First-principles data

DFT (PBE) gives TiHf2N3 (Immm) a DOS within ~0.4 eV of EF of 0.370 states/eV per atom.

DFT (PBE) predicts that the (001) W2NbSi6 surface (Fmmm) (d_slab = 6.8 Å) has a WF of 4.64 eV.

Experimentally, MgSiO3 (Pbca) has a formation enthalpy of -1546 kJ/mol (298.15 K, critical evaluation of calorimetric and phase-equilibrium data). revPBE+D3(BJ) gives MgSiO3 (C2/m) (remark: doubtful: it includes the strain energy of another functional's geometry) a formation energy per atom of -2.53 eV per atom.

PBE+D3(BJ) predicts that SbVSe4 (P2/m) has a formation energy per atom of -0.40 eV per atom.